Crystal & Symmetry & System & experiment & Theory & Remark & Result \\
\hline
Eu2Ag2Al & Immm, #71 & - & - & DFT (PBEsol) & doubtful & density of states within about 0.2 eV of the Fermi level 1.357 states/eV per atom \\
CuIn3Sb2Te2 & P-4m2, #115 & [100] axis strained uniaxially by -3% & - & DFT-LDA & - & energy relative to the unstrained cell 5.449 meV/atom; uniaxial stress, positive in tension -1.718 GPa \\
HfTi3Ta4Ge4 & I4mm & - & - & AM05 & doubtful: it includes the strain energy of another functional's geometry & energy of mixing from HfTaGe and TiTaGe in the P4/nmm structure 8.749 meV/atom \\
ordered LiSn0.5Ge0.5Se1.5S0.5 & Cm, #8 & -0.8% isotropic strain within the (100) plane & - & HSE06 hybrid DFT & - & theoretical smallest direct gap 2.393 eV \\
Y2C (yttrium hypocarbide) & P63/mmc, #194 & - & - & rSCAN & doubtful: it includes the strain energy of another functional's geometry & formation energy -0.44 eV per atom \\
SrAlN & P4/nmm, #129 & - & - & MACE-MPA-0 (machine-learned potential) & - & lowest optical phonon at the zone centre (negative if imaginary) 98.85 cm⁻¹ \\
Ti2CN & P-3m1 & - & - & r2SCAN meta-GGA & - & lattice constant a 3.028 Å; lattice constant c 14.82 Å; density 5.154 g/cm³; mean distance to the nearest neighbour 2.122 Å \\
Mg3BN3 & P63/mmc & -1.5% uniaxial strain along [1-100] & - & DFT (PBEsol) & - & lowest optical phonon at the zone centre (negative if imaginary) 47.23 cm⁻¹ \\
Sc2AsSe & R-3m, #166 & lattice fixed to that of Sc2AsS & - & DFT (PBEsol) & - & phonon-limited resistivity at 300 K 14.5 μΩ cm \\
Ba2CaBi2 & P-3m1, #164 & - & - & r2SCAN meta-GGA & - & elastic constant C33 41.77 GPa; elastic constant C44 14.61 GPa; highest zone-centre vibration of the computed cell 125.8 cm⁻¹; energy of mixing from Ba3Bi2 and Ca3Bi2 in the P-3m1 structure 71.9 meV/atom; Poisson's ratio (Hill average) 0.360; longitudinal speed of sound in a polycrystal 2.571 km/s \\
beta-mercury(II) sulfide & - & - & volume 25.05 Å³/atom (diffraction) & r2SCAN meta-GGA & - & volume 26.2 Å³ per atom \\
BaSrLuAsO6 & F-43m, #216 & - & - & r2SCAN meta-GGA & without LO-TO splitting & highest zone-center phonon 772 cm⁻¹ \\